Experimentally, MoS2 (P63/mmc) has a hole mass of 0.8 m_e (2H, in the basal plane, 20 K, ARPES). We ran r2SCAN+rVV10 on 2H-MoS2 and found that its electron density-of-states effective mass is 2.4 mₑ, its effective DOS Nc (T = 300 K) is 9.5e+19 cm^-3, its energy separation to the next conduction band is 0.00 eV, its effective mass (holes) is 0.75 mₑ, its mdh* is 0.76 mₑ and its hole effective density of states (Nv) at 300 K is 1.7e+19 cm^-3.

We ran r2SCAN on Ca6In2NF (Fm-3m) and found that its free-carrier plasma frequency is 3.71 eV, its √⟨v_F²⟩ is 4.33 ×10⁵ m/s, its ρλ is 18.6 ×10⁻¹⁶ Ω m² and its transport spin polarization is -19 %.